First-principles data

AuInSe2 (space group #156) by PW91 (remark: doubtful) → average Fermi velocity 3.671 10⁵ m/s
Sc3InN4 (space group #12), uniaxially strained by -0.75% along [001] by PBE → electron effective mass m* 0.41 m0
NaCl-type SnSb by r2SCAN+rVV10 → density of electronic states g(E) within roughly 0.2 eV on either side of the Fermi level 0.377 states/eV per atom, average Fermi velocity 14.68 10⁵ m/s
Sr2VNbO6 (space group #123) by PBE → length of lattice vector a 5.639 Å, lattice parameter c 3.985 Å, mass density 5.440 g/cm3, average distance from each atom to its closest neighbor 2.151 Å
cubic LaAlO3 (space group Pm-3m) by PBE → ν_H 0.226, polycrystalline longitudinal sound velocity 7.545 km/s, aggregate shear-wave velocity V_S 4.489 km/s, Debye temperature derived from elastic moduli 664.0 K
chalcopyrite ZnGeAs2 (space group #122), -1.5% equibiaxial strain in (110) by PET-MAD-S 1.6 (machine-learned potential) → strain energy 4.467 meV per atom, average in-plane normal stress (+ tensile, − compressive) -2.159 GPa
NiPtCd2Al8 (space group #10), +1.5% equibiaxial strain in (001) by LDA → density of electronic states g(E) within roughly 0.4 eV on either side of the Fermi level 0.316 states/eV per atom
Nb2CN (space group R-3m), +0.75% biaxial strain in the (10-10) plane by PBEsol → cell volume per atom 10.9 Å^3/atom
Ni11Ge2Te4 (space group #99), under 4 GPa pressure by rVV10 → ΔV/V_0 -4.625 %
ZrS2, two-dimensional (2D) nanosheet, biaxially strained in plane by -1% by MACE-MPA-0 (machine-learned potential) (remark: without LO-TO splitting) → highest phonon wavenumber at q = 0 (without LO–TO splitting) 319 cm⁻¹
Ba2CaSn3O9 (space group #164) by PBEsol → cell volume per atom 13.7 Å^3/atom
MgZn2O3 (space group #156), under 4 GPa pressure by PBEsol → length of lattice vector a 3.202 Å, lattice parameter c 7.792 Å, mass density 4.873 g/cm3, average distance from each atom to its closest neighbor 1.953 Å, shortest Mg–X distance (X in the first shell) 1.945 Å, longest Mg–neighbour distance in the first coordination sphere 1.957 Å
SnGeO4 (space group #65) by AM05 (remark: without LO-TO splitting) → highest phonon wavenumber at q = 0 (without LO–TO splitting) 757 cm⁻¹
PrTiO2S (space group #123) by PBE (remark: not the ground state) → total magnetic moment per atom 0.50 μB per atom
TiRu2Al (space group #123) by SevenNet-l3i5 (machine-learned potential) → E_f -0.77 eV per atom
CuZn6O7 (space group Imm2) by LDA → highest spin magnetic moment among all atomic sites 0.001 μ_B
CaMnSO2 (space group #123) by PET-OMat-S (machine-learned potential) → bulk modulus B 86 GPa
Zn3Mn (space group #221) by PBEsol (remark: not the ground state) → Debye temperature derived from elastic moduli 387.1 K
InB3N4 (space group P-43m) by RPBE+D3 → ν_H 0.265, Vickers hardness H_V from an empirical formula 21.99 GPa, polycrystalline longitudinal sound velocity 9.376 km/s, aggregate shear-wave velocity V_S 5.300 km/s, Debye temperature derived from elastic moduli 872.4 K
BaSnO2Te (space group P4/mmm) by MACE-MPA-0 (machine-learned potential) → frequency of the lowest Γ-point optical mode (negative values denote imaginary frequencies) -111.7 cm⁻¹
Hf2TiMoSi4 (space group #6) by r2SCAN → E_f -0.64 eV per atom
Sn3GeSi2 (space group #156) by SevenNet-l3i5 (machine-learned potential) → E_f 0.12 eV per atom
TbZn2Ga (space group #225) by PBEsol → mass density 8.478 g/cm3, average distance from each atom to its closest neighbor 2.838 Å, length of lattice vector a 6.554 Å, average nearest-neighbor distance at the 8-coordinate Zn site 2.838 Å
Co2Al5 (space group #194), +3% equibiaxial strain in (0001) by EAM (force field) → cell volume per atom 13.9 Å^3/atom [experiment: unstrained Co2Al5 (P63/mmc): volume = 13.67 Å³/atom (diffraction)]
Ti2SSe3, two-dimensional (2D) nanosheet by HSE03 (remark: doubtful: this k-mesh is coarse for a metal) → WF 5.27 eV
BaZrGe2Si2 (space group #44) by PBEsol (remark: doubtful) → density of electronic states g(E) within roughly 0.2 eV on either side of the Fermi level 0.244 states/eV per atom
MgGeO3 (space group #155), -1.2% equibiaxial strain in (0001) by PBEsol → out-of-plane strain ε_⊥ for the (0001) orientation 0.703 %
Co2NiCu (space group #44) by EAM (force field) (remark: without LO-TO splitting) → highest phonon wavenumber at q = 0 (without LO–TO splitting) 309 cm⁻¹
Ti2Ag (space group #139) by r2SCAN → density of electronic states g(E) within roughly 0.2 eV on either side of the Fermi level 0.587 states/eV per atom, average Fermi velocity 3.820 10⁵ m/s
Ga2TeSe (space group P-3m1), +1.5% uniaxial strain along [1-100], other dimensions held by LDA (remark: doubtful: the gap is so narrow that the bands may be crossed or inverted) → theoretical band gap E_g 0.11 eV [experiment: GaTe0.5Se0.5 (alloy, monoclinic, C2/m): band gap = 1.8 eV (nanostructure, photoluminescence)]
Hg4SnGeSe8 (space group #5) by HSE06@PBE → theoretical min. direct gap 0.983 eV
CePd2Ga2 (space group #129), -0.75% equibiaxial strain in (110) by PET-OMat-S (machine-learned potential) → cell volume per atom 19.4 Å^3/atom